DFT results

Calculations on TaNbPd3 intermetallic (Cmcm, no. 63) with PET-OMAD-S (machine-learned potential) (remark: without LO-TO splitting) yield a highest-frequency Γ mode without LO–TO splitting of 220 cm⁻¹.
Calculations on MgCuAgSiTe4 (I-4, no. 82) with PBEsol (remark: without LO-TO splitting) yield a highest-frequency Γ mode without LO–TO splitting of 346 cm⁻¹.
Calculations on In3NaP2Te2 (P-4m2, no. 115) (-3% biaxial strain in the (001) plane, other dimensions held) with r2SCAN (remark: without LO-TO splitting) yield a highest-frequency Γ mode without LO–TO splitting of 332 cm⁻¹.
Calculations on Pd3In intermetallic (Pm-3m, no. 221) (+0.75% biaxial strain in the (111) plane) with PBEsol (remark: without LO-TO splitting) yield a highest-frequency Γ mode without LO–TO splitting of 201 cm⁻¹.
With SevenNet-l3i5 (machine-learned potential), we obtain for InAsO2 (R-3m, no. 166) (remark: without LO-TO splitting) a highest-frequency Γ mode without LO–TO splitting of 476 cm⁻¹.
With PET-OMat-S+D3(BJ) (machine-learned potential), we obtain for γ-InSe (R3m, no. 160) (remark: without LO-TO splitting) a highest-frequency Γ mode without LO–TO splitting of 221 cm⁻¹. As measured, it has a highest zone-centre phonon of 227 cm⁻¹ (gamma (layered), Raman).
Calculations on hexagonal perovskite Ta4Ba5O15 (-1.6% uniaxial strain along [1-100]) with PET-OMat-S (machine-learned potential) (remark: without LO-TO splitting) yield a highest-frequency Γ mode without LO–TO splitting of 836 cm⁻¹.
Calculations on VTiCN (R3m) (at 7.5 GPa) with LDA (remark: without LO-TO splitting) yield a highest-frequency Γ mode without LO–TO splitting of 753 cm⁻¹.
With SevenNet-0 (machine-learned potential), we obtain for Pd2Ba2SiGe5 (Amm2, no. 38) (+2.4% shear strain between [010] and [100]) (remark: without LO-TO splitting) a highest-frequency Γ mode without LO–TO splitting of 296 cm⁻¹.
Calculations on cadmium mercury telluride (CdHg3Te4) (I-42m, no. 121) (at 3 GPa) with CHGNet 0.3.0 (machine-learned potential) (remark: without LO-TO splitting) yield a highest-frequency Γ mode without LO–TO splitting of 126 cm⁻¹.
Calculations on CdCN2 (R-3m, no. 166) (+1.5% biaxial strain in the (11-20) plane) with r2SCAN (remark: without LO-TO splitting) yield a highest-frequency Γ mode without LO–TO splitting of 2060 cm⁻¹.
Calculations on rubidium scandium gallium bromide (Rb2ScGaBr6) (R-3, no. 148) with PET-OMAD-S (machine-learned potential) (remark: without LO-TO splitting) yield a highest-frequency Γ mode without LO–TO splitting of 225 cm⁻¹.